With PBE, we obtain for Y3Fe2Ga9 (space group C2/m) a unit-cell parameter a of 13.06 Å, a b lattice parameter of 9.459 Å, a c lattice constant of 4.233 Å and a conventional unit cell angle β of 108.7 °.
With PBEsol, we obtain for BeHgZn2Te4 (space group No. 6) a unit-cell parameter a of 7.047 Å, a b lattice parameter of 4.267 Å, a c lattice constant of 7.423 Å, a ρ_calc of 6.329 g/cc, a mean NN distance of 2.560 Å and a conventional unit cell angle β of 90.01 °.
Calculations on C2Si (space group No. 156) with PBE yield a unit-cell parameter a of 2.941 Å, a c lattice constant of 7.212 Å, a ρ_calc of 3.202 g/cc, a mean NN distance of 1.726 Å, a shortest bond length from Si to its first coordination sphere of 1.827 Å and a d_max from Si to its first coordination shell of 1.891 Å.
Experiment gives unstrained LiNbO3 (R3c) a density of 4.64 g/cm³ (298 K). Calculations on LN (space group No. 14) (-0.75% uniaxial deformation along [100]) with PBEsol yield a unit-cell parameter a of 6.153 Å, a b lattice parameter of 8.208 Å, a c lattice constant of 9.430 Å, a ρ_calc of 4.124 g/cc, a mean NN distance of 1.901 Å and a shortest bond length from Li to its first coordination sphere of 1.899 Å.
Calculations on an atomically thin sheet of Hf2TiSnS8 with PBEsol yield a unit-cell parameter a of 3.551 Å, a b lattice parameter of 12.38 Å, a mean NN distance of 2.479 Å, a vertical height h between the lowest and highest atoms of 3.110 Å, a shortest bond length from S to its first coordination sphere of 2.372 Å and a d_max from S to its first coordination shell of 2.630 Å.
With PBEsol, we obtain for InAlO3 (space group No. 146) a unit-cell parameter a of 5.098 Å, a c lattice constant of 14.99 Å, a ρ_calc of 5.605 g/cc and a mean NN distance of 1.953 Å.
When Cu2PbO2 (C2/c) is measured, a = 8.223, b = 8.289, c = 6.015 Å (diffraction, on the paper's own axes). Calculations on Cu2PbO2 (space group No. 15) ((010) in-plane biaxial strain of -0.75%) with r2SCAN yield a unit-cell parameter a of 8.085 Å, a b lattice parameter of 8.430 Å, a c lattice constant of 5.961 Å, a ρ_calc of 8.108 g/cc, a mean NN distance of 1.933 Å and a shortest bond length from Pb to its first coordination sphere of 2.277 Å.
Calculations on ordered Ta0.5Nb0.5O2 (space group No. 65) with r2SCAN yield a unit-cell parameter a of 6.990 Å, a b lattice parameter of 6.999 Å, a c lattice constant of 2.892 Å, a ρ_calc of 7.929 g/cc and a mean NN distance of 2.012 Å.
Calculations on MgZn3O4 (space group I-42m) (+1.5% biaxial strain in the (001) plane) with PBE yield a unit-cell parameter a of 4.690 Å, a c lattice constant of 9.031 Å, a ρ_calc of 4.755 g/cc, a mean NN distance of 1.998 Å, a shortest bond length from Zn to its first coordination sphere of 2.012 Å and a d_max from Zn to its first coordination shell of 2.012 Å.
Calculations on Hf2CSi (space group No. 59) with r2SCAN yield a unit-cell parameter a of 3.254 Å, a b lattice parameter of 5.109 Å, a c lattice constant of 7.519 Å, a ρ_calc of 10.55 g/cc and a mean NN distance of 2.342 Å.
As measured, unstrained NbP (tetragonal, I41md) has a density of 6.5 g/cm³ (298 K). As measured, unstrained NbP (β, I41md) has a = 3.34, c = 11.408 Å. Calculations on niobium phosphide (space group No. 109) (+0.8% uniaxial deformation along [110]) with r2SCAN yield a unit-cell parameter a of 3.349 Å, a c lattice constant of 11.42 Å, a ρ_calc of 6.427 g/cc, a mean NN distance of 2.540 Å, a shortest bond length from Nb to its first coordination sphere of 2.540 Å and a d_max from Nb to its first coordination shell of 2.559 Å.
With PBE+D3(BJ), we obtain for MoVS4 (space group No. 164) (-1% uniaxial deformation along [1-100]) a unit-cell parameter a of 3.122 Å, a c lattice constant of 23.67 Å, a ρ_calc of 4.546 g/cc, a mean NN distance of 2.361 Å, a shortest bond length from V to its first coordination sphere of 2.331 Å and a d_max from V to its first coordination shell of 2.343 Å.
With PBEsol, we obtain for barium indium niobate (space group No. 123) ((001) in-plane biaxial strain of +3%) a unit-cell parameter a of 4.245 Å, a c lattice constant of 8.227 Å, a ρ_calc of 6.479 g/cc, a mean NN distance of 2.203 Å, a shortest bond length from Ba to its first coordination sphere of 2.853 Å and a d_max from Ba to its first coordination shell of 3.062 Å.
Calculations on ordered Ta0.5Nb0.5P (space group No. 44) (+0.75% uniaxial deformation along [010]) with PBE yield a unit-cell parameter a of 3.326 Å, a b lattice parameter of 3.373 Å, a c lattice constant of 11.40 Å, a ρ_calc of 8.718 g/cc, a mean NN distance of 2.538 Å and a shortest bond length from P to its first coordination sphere of 2.535 Å.
Calculations on Ag3Cu3Sn2 (space group Pm) (-3% biaxial strain in the (001) plane) with PBEsol yield a unit-cell parameter a of 4.705 Å, a b lattice parameter of 4.355 Å, a c lattice constant of 6.193 Å, a ρ_calc of 9.838 g/cc, a mean NN distance of 2.694 Å and a shortest bond length from Cu to its first coordination sphere of 2.661 Å.
Calculations on ordered CoGe0.25Si0.75 (space group No. 146) ((0001) in-plane biaxial strain of -0.75%) with r2SCAN yield a unit-cell parameter a of 6.207 Å, a c lattice constant of 7.759 Å, a ρ_calc of 7.555 g/cc, a mean NN distance of 2.303 Å, a shortest bond length from Ge to its first coordination sphere of 2.353 Å and a d_max from Ge to its first coordination shell of 2.743 Å.
Calculations on Dy2V10Fe3 (space group No. 127) with PBE yield a unit-cell parameter a of 8.204 Å and a c lattice constant of 7.033 Å.
With r2SCAN, we obtain for AuInSn3 (space group No. 9) (-0.5% uniaxial deformation along [001]) a unit-cell parameter a of 11.71 Å, a b lattice parameter of 6.561 Å, a c lattice constant of 6.559 Å, a ρ_calc of 8.807 g/cc, a mean NN distance of 2.873 Å and a shortest bond length from Sn to its first coordination sphere of 2.856 Å.
With LDA, we obtain for ordered Sn0.125Ge0.75Si0.125 (space group No. 156) a unit-cell parameter a of 4.024 Å, a c lattice constant of 13.24 Å, a ρ_calc of 5.210 g/cc and a mean NN distance of 2.437 Å.
With r2SCAN, we obtain for TiWO5 (space group No. 6) (at 5 GPa) a unit-cell parameter a of 6.099 Å, a b lattice parameter of 3.685 Å, a c lattice constant of 7.226 Å, a ρ_calc of 6.379 g/cc, a mean NN distance of 1.852 Å and a shortest bond length from Ti to its first coordination sphere of 1.847 Å.
With PBEsol, we obtain for an atomically thin sheet of vanadium diselenide a unit-cell parameter a of 3.269 Å, a mean NN distance of 2.463 Å and a vertical height h between the lowest and highest atoms of 3.165 Å.
Measurements on Sc3CoC4 (Immm) find a = 3.395, b = 4.375, c = 11.997 Å (high-temperature orthorhombic, single crystal, 300 K, single-crystal X-ray diffraction, on the paper's own axes). Calculations on Sc3CoC4 (space group No. 71) with r2SCAN yield a unit-cell parameter a of 3.441 Å, a b lattice parameter of 4.322 Å, a c lattice constant of 11.94 Å, a ρ_calc of 4.523 g/cc, a mean NN distance of 1.871 Å and a shortest bond length from Sc to its first coordination sphere of 2.365 Å.
With PBE, we obtain for CoWP (space group Pnma) (+1.5% biaxial strain in the (001) plane) a unit-cell parameter a of 5.876 Å, a b lattice parameter of 3.810 Å, a c lattice constant of 6.665 Å, a ρ_calc of 12.19 g/cc, a mean NN distance of 2.259 Å and a shortest bond length from W to its first coordination sphere of 2.373 Å.
Calculations on Ti3W2VN6 (space group Amm2) (at 6 GPa) with PBE yield a unit-cell parameter a of 5.320 Å, a b lattice parameter of 2.866 Å, a c lattice constant of 14.88 Å, a ρ_calc of 9.459 g/cc, a mean NN distance of 2.103 Å and a shortest bond length from N to its first coordination sphere of 2.084 Å.